DFT results

According to HSE06 hybrid DFT, TaBi2O5F (Cm, monoclinic) has an E_form of -2.08 eV/atom. According to r²SCAN+U+rVV10, Co2TiO4 (P4122) has an E_form of -2.15 eV/atom. In the lab, Co2TiO4 (Fd-3m) shows a formation enthalpy of -2.1428 eV/atom (298 K). According to r²SCAN+rVV10, Ga3K2Te4 (C2/m, monoclinic) has an E_form of -0.72 eV/atom. At the r²SCAN+U level, Mn3PtO6 (Cmmm) shows an E_form of -1.66 eV/atom. At the optB86b-vdW level, NbTaSe (P4/nmm, tetragonal) shows an E_form of -0.54 eV/atom. According to r2SCAN meta-GGA, Fe8As (I4/mmm, tetragonal) has an E_form of 0.00 eV/atom. According to r²SCANh, SnAs2O7 (C2, monoclinic) has an E_form of -1.44 eV/atom. At the r²SCAN+rVV10 level, Gd3O2Cl5 (P21/m) shows an E_form of -3.13 eV/atom. According to r2SCAN meta-GGA, CrVB2 (Amm2, orthorhombic) has an E_form of -0.67 eV/atom. According to r2SCAN meta-GGA, Mn3SiO8 (Cmmm, orthorhombic) has an E_form of -2.21 eV/atom. At the r²SCAN+rVV10 level, SrCsI2Cl (Pnma, orthorhombic) shows an E_form of -2.16 eV/atom. According to r²SCAN+rVV10, Pb4Pt3Rb2 (Fmmm, orthorhombic) (non-spin-polarized) has an E_form of -0.23 eV/atom. At the DFT (PBE) level, Zr2Ta7S (P4/nmm) (no spin) shows an E_form of -0.27 eV/atom. At the r²SCANh level, BiBa4O2Br (P4mm, tetragonal) shows an E_form of -2.26 eV/atom. At the r2SCAN meta-GGA level, VNaP2S6 (Fdd2, orthorhombic) shows an E_form of -0.76 eV/atom. According to r2SCAN meta-GGA, NaAlC2O6 (R-3c, rhombohedral) has an E_form of -2.08 eV/atom. At the r2SCAN meta-GGA level, TiMn4BeGa2 (I41/amd) shows an E_form of -0.23 eV/atom. According to r²SCAN+rVV10, LaGeBr (P-3m1, trigonal) has an E_form of -1.48 eV/atom. At the r²SCAN+rVV10 level, FeAs2 (Pnnm) shows an E_form of -0.17 eV/atom. When FeAs2 (Pnnm) is measured, the formation enthalpy is -86 kJ/mol (powder, high-temperature calorimetry by Stolyarova). At the r²SCAN+U level, Fe2CrVO6 (R3) shows an E_form of -2.08 eV/atom. According to r2SCAN meta-GGA, Be8BC3H (P4mm) has an E_form of -0.11 eV/atom. According to r2SCAN meta-GGA, Mo2RuSe4 (P-1, triclinic) (non-spin-polarized) has an E_form of -0.68 eV/atom. At the r2SCAN meta-GGA level, ReTiSr2O6 (Fm-3m, cubic) shows an E_form of -2.90 eV/atom. At the r2SCAN meta-GGA level, Cd4CsAs3 (P4/mmm, tetragonal) shows an E_form of -0.37 eV/atom.